DFT results

## CdHgZnSe3 in P3m1
PBEsol results
remark: without LO-TO splitting
maximum zone-center phonon frequency (no LO-TO splitting): 214 cm^-1

## Zr5Zn4Al in P4/mmm
PET-MAD-S 1.6 (machine-learned potential) results
remark: without LO-TO splitting
maximum zone-center phonon frequency (no LO-TO splitting): 309 cm^-1

## CaTeO4 in I41/a
r2SCAN results
remark: without LO-TO splitting
maximum zone-center phonon frequency (no LO-TO splitting): 791 cm^-1

## ScWNi in Imma
MACE-MPA-0 (machine-learned potential) results
remark: without LO-TO splitting
maximum zone-center phonon frequency (no LO-TO splitting): 188 cm^-1

## GaRhHf in Pnma
PBEsol results
remark: without LO-TO splitting
maximum zone-center phonon frequency (no LO-TO splitting): 274 cm^-1

## Co3Ge2Se2 in R-3m
MACE-MPA-0 (machine-learned potential) results
remark: without LO-TO splitting
maximum zone-center phonon frequency (no LO-TO splitting): 311 cm^-1

## IrSr2 in C2/m
PBEsol results
remark: without LO-TO splitting
maximum zone-center phonon frequency (no LO-TO splitting): 155 cm^-1

## Nb2NaKSe6 in Cmm2
GAM results
remark: doubtful: it relaxed to a cell whose proportions differ from the given one's by over 8%; without LO-TO splitting
maximum zone-center phonon frequency (no LO-TO splitting): 314 cm^-1

## Zn2Pb2SeTe3 in P-4m2
MACE-MPA-0 (machine-learned potential) results
remark: without LO-TO splitting
maximum zone-center phonon frequency (no LO-TO splitting): 168 cm^-1

## Ni5Ge in C2/m
PET-OMat-S (machine-learned potential) results
remark: without LO-TO splitting
maximum zone-center phonon frequency (no LO-TO splitting): 286 cm^-1

## Sc2SbTe in R-3m
PBEsol results
remark: without LO-TO splitting
maximum zone-center phonon frequency (no LO-TO splitting): 224 cm^-1

## PbNiRhPrSb in P4/nmm
PET-OMat-S (machine-learned potential) results
remark: without LO-TO splitting
maximum zone-center phonon frequency (no LO-TO splitting): 243 cm^-1

## CsLi2AsI6 in R-3
MACE-MPA-0 (machine-learned potential) results
remark: without LO-TO splitting
maximum zone-center phonon frequency (no LO-TO splitting): 222 cm^-1

## GaPtNb in P-62m
PET-OMAD-S (machine-learned potential) results
remark: without LO-TO splitting
maximum zone-center phonon frequency (no LO-TO splitting): 219 cm^-1

## Ag3Cu3Ga2 in Pmmm
PET-OMat-S (machine-learned potential) results
remark: without LO-TO splitting
maximum zone-center phonon frequency (no LO-TO splitting): 192 cm^-1

## Pt5Rh3 in I-4m2
PET-OMAD-S (machine-learned potential) results
remark: without LO-TO splitting
maximum zone-center phonon frequency (no LO-TO splitting): 218 cm^-1

## C4H7I2NS2 in Cc, at 2.5 GPa
rVV10 results
remark: without LO-TO splitting
maximum zone-center phonon frequency (no LO-TO splitting): 3121 cm^-1

## Au3Pt4 in R3
PET-OMAD-S (machine-learned potential) results
remark: without LO-TO splitting
maximum zone-center phonon frequency (no LO-TO splitting): 166 cm^-1

## Mg2ZrSnO6 in R3
rigid-ion Morse (force field) results
remark: without LO-TO splitting
maximum zone-center phonon frequency (no LO-TO splitting): 834 cm^-1

## CaLiBN2 in I-4m2
LDA results
remark: without LO-TO splitting
maximum zone-center phonon frequency (no LO-TO splitting): 1708 cm^-1

## CdPb4S3Se2 in I4/mmm
PBEsol results
remark: without LO-TO splitting
maximum zone-center phonon frequency (no LO-TO splitting): 267 cm^-1

## C24H22N2O4 in P-1
rVV10 results
remark: without LO-TO splitting
maximum zone-center phonon frequency (no LO-TO splitting): 3149 cm^-1

## CaAg2SiSSe3 in Cm
MACE-MPA-0 (machine-learned potential) results
remark: without LO-TO splitting
maximum zone-center phonon frequency (no LO-TO splitting): 450 cm^-1

## Bi2Sb2Se3 in R-3m
PET-OMAD-S+D3(BJ) (machine-learned potential) results
remark: without LO-TO splitting
maximum zone-center phonon frequency (no LO-TO splitting): 186 cm^-1

## Ag3Rb3As2 in R-3m
PET-OMat-S (machine-learned potential) results
remark: without LO-TO splitting
maximum zone-center phonon frequency (no LO-TO splitting): 218 cm^-1

## Nb2LiNaS4 in P-3m1
r²SCAN+D3(BJ) results
remark: without LO-TO splitting
maximum zone-center phonon frequency (no LO-TO splitting): 443 cm^-1

## rhombohedral TiBaO3
r2SCAN results
remark: without LO-TO splitting
maximum zone-center phonon frequency (no LO-TO splitting): 541 cm^-1
experimental value: highest zone-centre phonon = 522 cm⁻¹ (single crystal, Raman scattering)

## Ti3Zr2Ge4 in P2_1/c
PET-OMat-S (machine-learned potential) results
remark: without LO-TO splitting
maximum zone-center phonon frequency (no LO-TO splitting): 306 cm^-1

## InPt5Co4 in P4/mmm
LDA results
remark: without LO-TO splitting
maximum zone-center phonon frequency (no LO-TO splitting): 265 cm^-1

## Pb3PdSr in I4mm
PET-OMat-S (machine-learned potential) results
remark: without LO-TO splitting
maximum zone-center phonon frequency (no LO-TO splitting): 148 cm^-1

## YLaAg2S4 in I-4m2
PET-MAD-S 1.6 (machine-learned potential) results
remark: without LO-TO splitting
maximum zone-center phonon frequency (no LO-TO splitting): 295 cm^-1

## Lu in P6_3/mmc
HSE06 results
remark: without LO-TO splitting
maximum zone-center phonon frequency (no LO-TO splitting): 124 cm^-1